Simulation summary

In substituting for Zr in ZrWS4 [P-6m2] (1 in 4) was studied in PBE+D3(BJ), where its a-axis lattice constant equals 3.320 Å, its unit-cell parameter c equals 12.12 Å, its mean distance between the dopant and its 6 nearest neighbours equals 2.603 Å and its change in cell volume per atom equals -0.298 %. Oxygen-site chlorine (site 4 of 5) in monoclinic In₂GeSiO₇ [Cm] (1-in-21 replacement) was studied in PBEsol, where its a-axis lattice constant equals 6.515 Å, its unit-cell edge length b equals 8.934 Å, its unit-cell parameter c equals 4.934 Å, its average distance from the dopant site to its nearest neighbor equals 2.199 Å and its change in cell volume per atom equals 3.274 %. Within PBE+D3(BJ), monoclinic ordered Hf₀.₅Zr₀.₅Cl₄ [P2] is found to have an a-axis lattice constant of 6.193 Å, a unit-cell edge length b of 7.395 Å, a unit-cell parameter c of 6.318 Å, a ρ_calc of 3.351 g/cc, a nearest-neighbor distance averaged over all atoms of 2.386 Å and a conventional unit-cell parameter β of 108.6 degrees. Within PBE+D3(BJ), monoclinic Hf₃ZrS₅Se₃ [Pm] is found to have an a-axis lattice constant of 6.323 Å, a unit-cell edge length b of 3.656 Å and a unit-cell parameter c of 11.76 Å. Within LDA, titanium-site molybdenum in TiN (1-in-16 replacement) is found to have an a-axis lattice constant of 4.182 Å, a mean distance between the dopant and its 6 nearest neighbours of 2.132 Å and a change in cell volume per atom of 0.411 %. monoclinic Ru₂PS₂Br [P2₁] was studied in LDA, where its a-axis lattice constant equals 5.701 Å, its unit-cell edge length b equals 5.668 Å and its unit-cell parameter c equals 5.752 Å. Within PBE+D3(BJ), trigonal ordered Hf₀.₅Ti₀.₅S₂ [P3̄m1] is found to have an a-axis lattice constant of 3.503 Å, a unit-cell parameter c of 11.28 Å, a ρ_calc of 4.912 g/cc, a nearest-neighbor distance averaged over all atoms of 2.480 Å and an average distance from Ti to its 6 nearest neighbors of 2.441 Å. Experiment gives KO3Cl (P21/m) a = 4.657, b = 5.591, c = 7.099 Å (single crystal, single-crystal X-ray diffraction, on the paper's own axes). Within PBEsol, monoclinic KO₃Cl [P2₁/m] is found to have an a-axis lattice constant of 4.643 Å, a unit-cell edge length b of 5.602 Å and a unit-cell parameter c of 7.078 Å. hexagonal NbPBr [P6̄m2] (biaxially strained by -0.75% in the (0001) plane) was studied in PBE+D3(BJ), where its a-axis lattice constant equals 3.238 Å and its unit-cell parameter c equals 12.62 Å. Within PBE, carbon-site nitrogen (next to 3 Hf and 3 W) in rhombohedral Hf₂W₂C₃ [R3̄m] (1-in-12 replacement) is found to have an a-axis lattice constant of 3.169 Å, a unit-cell parameter c of 30.82 Å, a mean distance between the dopant and its 6 nearest neighbours of 2.234 Å and a change in cell volume per atom of -0.188 %. Within PBE, Sb substituting for Pb in galena (PbS) [Fm-3m] (1 in 16) is found to have an a-axis lattice constant of 6.016 Å, a mean distance between the dopant and its 6 nearest neighbours of 2.915 Å and a change in cell volume per atom of 0.079 %. Tantalum-site molybdenum in C15 TaCo₂ [Fd3̄m] (Mo doping level: 12.5%) was studied in PBE, where its a-axis lattice constant equals 6.707 Å, its mean distance between the dopant and its 16 nearest neighbours equals 2.795 Å and its change in cell volume per atom equals -0.580 %. Titanium-site hafnium in tetragonal SrTiO₃ (1-in-8 replacement) was studied in PBEsol, where its a-axis lattice constant equals 5.532 Å, its unit-cell parameter c equals 7.872 Å, its mean distance between the dopant and its 6 nearest neighbours equals 2.038 Å and its change in cell volume per atom equals 2.062 %. In the lab, Ta5As4 (I4/m) shows a = 9.797, c = 3.43 Å (diffraction). Within PBEsol, tetragonal Ta₅As₄ [I4/m] is found to have an a-axis lattice constant of 9.787 Å, a unit-cell parameter c of 3.390 Å, a ρ_calc of 12.32 g/cc, a nearest-neighbor distance averaged over all atoms of 2.637 Å and a smallest interatomic separation of 2.611 Å. Within r2SCAN, boron-site germanium (site 3 of 5) in trigonal GaB₅P₃As₃ [P3m1] (1-in-15 replacement) is found to have an a-axis lattice constant of 3.414 Å, a unit-cell parameter c of 17.07 Å, a mean distance between the dopant and its 4 nearest neighbours of 2.331 Å and a change in cell volume per atom of 3.350 %. orthorhombic ordered Hf₀.₇₅Zr₀.₂₅O₂ [Pmm2] was studied in PBEsol, where its a-axis lattice constant equals 3.561 Å, its unit-cell edge length b equals 7.121 Å and its unit-cell parameter c equals 5.142 Å.